First-principles data

1. Sc3Si2 (P4/mbm): G0W0@r2SCAN inelastic lifetime τ of 2 eV electrons in the G0W0 approximation 3.6 fs, electron λ_inel (2 eV, G₀W₀) 0.9 nm, electron λ_inel (5 eV, G₀W₀) 0.2 nm, G0W0 hole lifetime at 2 eV 3.7 fs, hot-hole inelastic mean free path λh at 2 eV from one-shot GW 1.4 nm
2. Mg2NiIn8 (001) surface (P4/mmm, No. 123), no spin: r2SCAN surface energy σ 0.43 J m⁻²
3. CsNO3 (Pmmn, No. 59): phonons at Γ and the response to a field (r2SCAN+rVV10) static dielectric constant used in AMSET 5.2, effective polar-mode energy Epo 22 meV
4. ZnHfN2 (P3m1): Boltzmann equation in the hybrid HSE06 max/min LTC anisotropy at 300 K (DFT-HSE06 + BTE) 1.16, lattice contribution to the thermal conductivity at 300 K, minimized over direction (Boltzmann equation, HSE06 hybrid functional) 9.11 W/(m K), mode-averaged phonon linewidth normalized by frequency at 300 K with the HSE06 hybrid functional 2.9 %, HSE06-BTE ⟨κl⟩ at 300 K 10.10 W/(m K)
5. pyroxene-type BiGaO3: Boltzmann equation in r2SCAN r2SCAN BTE coherent share of κ_lat at 300 K 15.58 %, κph anisotropy ratio (max/min, 300 K, r2SCAN-BTE) 2.16, lowest directional κL at 300 K (r2SCAN, phonon BTE) 1.86 W/(m K), mean ratio of phonon line width to phonon frequency at 300 K (DFT-BTE, r2SCAN) 2.81 %, direction-averaged lattice contribution to the thermal conductivity at 300 K from Boltzmann transport theory at the r2SCAN level 2.99 W/(m K)
6. 2H-ZnS: HSEsol (remark: without LO-TO splitting) highest-frequency Γ mode without LO–TO splitting 345 cm-1 [experiment: ZnS (F-43m): highest zone-centre phonon 276.9 cm⁻¹ (inelastic neutron scattering at room temperature)]
7. La2Cu2Al (Immm), (011) surface: r2SCAN surface energy σ 0.88 J m⁻²
8. CuHg2AlS4 (I-4): MPB, on r2SCAN with the gap of HSE06 smallest distance between the centers of two waveguides for 1310 nm light 1172 nm
9. Ta3Zn3N (Fd-3m): the bands' velocities (r2SCAN, with PBEsol's spin-orbit correction) r²SCAN intraband plasma frequency with spin-orbit coupling correction, if any 1.76 eV
10. Nd3ZnO (Cmcm, No. 63): phonons alone in r2SCAN, at 300 K r2SCAN electron mean free path at 300 K, including any spin-orbit correction 2.6 nm, resistivity due to phonon scattering at 300 K, calculated with the r2SCAN functional and any correction for spin-orbit interaction 91.34 μΩ cm
11. NiFe2Ti3(PO4)6 (R3, No. 146): r2SCAN+U with the gap of HSE06, with independent particles film extinction coefficient at 193 nm 0.51, film n at 193 nm 1.73
12. HgGaSbTe (R3m, No. 160): Boltzmann equation in r2SCAN+rVV10 mean relative phonon linewidth at 300 K (dispersion-corrected r2SCAN) 4.5 %
13. Cd2ZnS3 (Cmc2_1, No. 36): r2SCAN mass per unit volume 4.60 g/cm³, decomposition energy ΔEd (compound minus competing phases) 4 meV atom⁻¹, cohesive energy Ec 2.94 eV/atom
14. CdCN2 (R-3m, No. 166): BSE on r2SCAN N K-edge linear dichroism 3.24 Mb, energy of the first N K-edge peak below the conduction band minimum (BSE) 1.0 eV
15. Cd2ZnO3 (Imm2): HSE06 ΔEf -1.16 eV/atom
16. Sr4OF6 (P4_2/nmc, No. 137): r2SCAN κ_lat along the a axis at 300 K from the phonon Boltzmann equation in r2SCAN 5.30 W/(m K), κ_lat,b (300 K, BTE, r2SCAN) 5.30 W/(m K), r2SCAN BTE lattice thermal conductivity along c at 300 K 4.93 W/(m K), phonon mean free path at which the normalized cumulative κL reaches 0.5 (BTE with r2SCAN, T = 300 K) 34.6 nm, κL (avg., isotopically pure, 300 K, r2SCAN-BTE) 5.20 W/(m K), four-phonon scattering rate of heat-carrying phonons normalized to their total rate at 300 K (Boltzmann equation, r2SCAN functional) 6.0 %
17. ilmenite-type ZnGeO3: r2SCAN+rVV10 bulk modulus K 203 GPa
18. HfZr3BN3 (Pm-3m): r2SCAN net magnetization 0.00 μB per atom
19. AgCuCdSnSe4 (I-4, No. 82): r2SCAN decomposition energy ΔEd (compound minus competing phases) 2 meV atom⁻¹, cohesive energy Ec 3.09 eV/atom
20. chalcopyrite MgSiP2 (I-42d, No. 122): AMSET (on r2SCAN's bands) electron mobility in the photodiode 406.9 cm² V⁻¹ s⁻¹, photodiode hole mobility μh 208.7 cm² V⁻¹ s⁻¹
21. KSi3As3 (Pbam): the Wannier-Mott model (on r2SCAN's masses and permittivity) (remark: by the Wannier-Mott model) theoretical exciton binding energy included in the optical gap 0.10 eV
22. FeV2O6 (C2/c, No. 15): derived from displacements and Berry phases for the dielectric response (r2SCAN+U) lowest polar transverse optical phonon frequency ωTO 82 cm-1
23. RbPSe3 (P3_121, No. 152): TASK theoretical difference between the minimum direct gap and the fundamental gap with the TASK functional 0.00 eV
24. Tb2Se3 (Pnma, No. 62): r2SCAN cell volume per atom 24.7 Å^3/atom
25. Ni7InAs2 (I4/mmm): r2SCAN ΔEf -0.17 eV/atom
26. Bi2Ga2Se5 (P-3m1, No. 164): r2SCAN+rVV10 mass per unit volume 6.99 g/cm³, decomposition energy ΔEd (compound minus competing phases) 172 meV atom⁻¹, cohesive energy Ec 3.14 eV/atom, N(EF) 0.12 per eV per atom
27. Ta3SiN2 (P6_3/mmc, No. 194): r2SCAN bulk modulus K 275 GPa
28. NiPd3Si4 (P21/m): r2SCAN λep⟨(ħω)²⟩ with the r²SCAN functional 188 meV², logarithmically averaged phonon energy ħω_log 18.0 meV
29. Y3CoO6 (Cmc2_1, No. 36): r2SCAN+U cell volume per atom 13.3 Å^3/atom
30. EuRu2CP (Cmcm, No. 63): r2SCAN net magnetization 0.00 μB per atom
31. TiSe3 (10-2) surface (P2_1/m, No. 11): r2SCAN+rVV10 surface energy σ 0.27 J m⁻²
32. Ca2LaCuF8 (213) surface (I4/mmm, No. 139): r2SCAN surface energy σ 0.49 J m⁻²